{"formula": "orthorhombic C1 Si1", "sg": "Pmm2", "case": "(100) in-plane biaxial strain of +3%", "xc": "GFN1-xTB (tight binding)", "remark": "doubtful: it relaxed to a cell whose proportions differ from the given one's by over 8%", "volume [Å³/atom]": 11.7, "experiment": "unstrained C1 Si1 (R3m): volume = 10.34 Å³/atom (diffraction)"}
{"formula": "cubic Cu2 O1", "sg": "Pn-3m", "case": "uniaxial strain ε = -3% along [111]", "xc": "PBE+U", "volume [Å³/atom]": 13.8, "experiment": "unstrained Cu2 O1 (Pn-3m): volume = 12.97 Å³/atom (diffraction)"}
{"formula": "CdSnO2", "sg": "P4mm", "xc": "rev-vdW-DF2", "volume [Å³/atom]": 17.4}
{"formula": "Li12Mn4SO11", "sg": "Amm2", "xc": "r²SCAN", "remark": "not the ground state; doubtful", "hole mass (harmonic mean over directions) [m_e]": 1.692}
{"formula": "NiCu6Al", "sg": "R-3m", "xc": "SevenNet-l3i5 (machine-learned potential)", "remark": "without LO-TO splitting", "top optical phonon [cm-1]": 292}
{"formula": "tetragonal Ag1 Bi1 O2", "sg": "P4mm", "xc": "GGA-PBE", "energy of formation [eV/atom]": -0.55}
{"formula": "monoclinic Al2 O8 Ta1 V1", "sg": "P2", "xc": "PET-OMAD-S (machine-learned potential)", "shear modulus (Hill average) [GPa]": 84.92, "Young's modulus (Hill average) [GPa]": 225.1, "Poisson's ratio (Hill average)": 0.326, "longitudinal speed of sound in a polycrystal [km/s]": 7.426, "transverse speed of sound in a polycrystal [km/s]": 3.777, "elastic Debye temperature [K]": 592.5}
{"formula": "trigonal Bi1 La1 O6 V1", "sg": "P-31c", "xc": "r²SCAN", "net moment [μB/atom]": 0.00}
{"formula": "ordered In0.5Ga0.5Se", "case": "isolated sheet", "xc": "GGA-PBE", "mean in-plane Young's modulus of the sheet [N/m]": 54.39}
{"formula": "rhombohedral C5 Ge7", "sg": "R3", "xc": "MS2", "hole mass (harmonic mean over directions) [m_e]": 0.301}
{"formula": "orthorhombic ordered Ge0.5Si0.5O2", "sg": "Cmmm", "case": "+2.4% biaxial strain in (001), no Poisson relaxation", "xc": "vdW-DF2", "energy relative to the unstrained cell [meV/atom]": 11.55, "mean in-plane stress, positive in tension [GPa]": 7.616}
{"formula": "quartz (SiO2)", "sg": "P3_121", "xc": "MACE-MPA-0 (machine-learned potential)", "volume [Å³/atom]": 13.4, "experiment": "volume = 12.56 Å³/atom (diffraction)"}